Simulation summary

Q: What does r2SCAN give for LiScPt (F-43m)?
A: The average volume per atom is 19.6 Å³/atom.

Task: estimate the HSE06 result for NaBiO3 (R3c).
Answer: average volume per atom 13.0 Å³/atom
When NaBiO3 (R-3) is measured, the volume is 14.31 Å³/atom (diffraction).

Task: estimate the r2SCAN+U result for the yttrium nickel indium oxide YNi2InO7 (Imma).
Answer: average volume per atom 10.4 Å³/atom

Task: estimate the rev-vdW-DF2 result for NF3 (nitrogen trifluoride) (P-3).
Answer: average volume per atom 15.3 Å³/atom

Q: What does r2SCAN give for the Pd-In-Ga compound Pd2In2Ga (P-3m1)?
A: The average volume per atom is 18.6 Å³/atom.

Q: What does optB86b-vdW give for α-lead(II) oxide (P4/nmm)?
A: The average volume per atom is 20.3 Å³/atom.
In the lab, it shows a volume of 19.67 Å³/atom (182 K, diffraction).

Task: estimate the r2SCAN+rVV10 result for the Ir-Pd-In compound IrPdIn2 (P2_1).
Answer: average volume per atom 17.4 Å³/atom

Task: estimate the r2SCAN result for the Fe-Ga compound Fe13Ga3 (Amm2).
Answer: average volume per atom 12.1 Å³/atom